| crystal | symmetry | case | method | remark | result | experimental value |
|---|---|---|---|---|---|---|
| SnSiGe$_{2}$ | P2, no. 3 | - | r²SCAN | - | mean density of states in a window of roughly ±0.2 eV centred on E$_{F}$ 0.368 states/eV per atom; ⟨v$_{F}$⟩ 10.98 10⁵ m/s | - |
| TaBaO$_{3}$ | Pm$\bar{3}$m, no. 221 | - | GGA-PBE | doubtful | mean density of states in a window of roughly ±0.2 eV centred on E$_{F}$ 0.243 states/eV per atom | - |
| CrSe$_{2}$ | P6$_{3}$/mmc, no. 194 | biaxial ε$_{∥}$ = -2%, (0001) plane | PBE0 | - | theoretical energy band gap 2.0 eV | CrSe2 (1H (trigonal prismatic) monolayer, P63/mmc): band gap 0.75 eV (monolayer, film, nanostructure, scanning tunneling spectroscopy) |
| Cr3GaP | Pm-3m | - | SevenNet-0 (machine-learned potential) | - | C$_{11}$ 332.4 GPa; C$_{12}$ 57.85 GPa; C$_{44}$ -0.96 GPa | - |
| CrHfSi | Pnma, no. 62 | - | GGA-PBE | - | theoretical gap between occupied and unoccupied bands at the sampled k-points (may overestimate the band gap, reported as 0 below 0.1 eV) 0.00 eV | - |
| ZnTe | F$\bar{4}$3m, no. 216 | - | GW (G0W0 from PBE) | - | theoretical smallest valence-to-conduction band gap at the same k-point 1.944 eV | band gap 2.25 eV (zinc blende) |
| ScSbSe2Te | R3m | - | r2SCAN+D3(BJ) | without LO-TO splitting | highest Γ-point phonon frequency 259 cm^-1 | - |
| Co$_{2}$Th | P6/mmm, no. 191 | - | r2SCAN+rVV10 | - | volume 17 Å³/atom | - |
| Mo$_{2}$SSe$_{3}$ | - | two-dimensional (2D) nanosheet, uniaxial ε = -3% along the shortest lattice translation | GGA-PBEsol | doubtful | ionization potential (IP) 5.3 eV | - |
| CrPS$_{4}$ | C2/m, no. 12 | biaxial ε$_{∥}$ = -1.5%, (001) plane | r²SCAN | - | magnetic moment 0.5 μ_B/atom | - |
| Ga$_{3}$Ge$_{2}$ | P4/mbm, no. 127 | - | PET-OMat-S (machine-learned potential) | - | B$_{0}$ 51 GPa | - |
| RuO2 | P42/mnm | at 3 GPa | GFN1-xTB (tight binding) | without LO-TO splitting | highest Γ-point phonon frequency 551 cm^-1 | RuO2 (rutile, P42/mnm) at ambient pressure: highest zone-centre phonon 716 cm⁻¹ (single crystal, B2g, highest of Raman-active modes only, Raman scattering) |
| fluorite-type SnO$_{2}$ | Fm$\bar{3}$m, no. 225 | - | r²SCAN | - | formation enthalpy -1.6 eV per atom | SnO2 (P42/mnm): formation enthalpy -138 kcal/mol (298 K) |
| Pb2ZrTiO6 | P4mm | +1.2% biaxial strain in the (001) plane | GGA-PBEsol | doubtful | average electron effective mass 0.84 m_e | - |
| FePtPd2 | Fm-3m | - | MACE-MPA-0 (machine-learned potential) | - | minimum optical phonon frequency ω$_{min}$ at the Γ point (imaginary modes negative) 114.4 cm^-1 | - |
| Fe$_{2}$BiTiO$_{6}$ | R3, no. 146 | - | GGA-PBEsol | - | magnetic moment 0.0 μ_B/atom | - |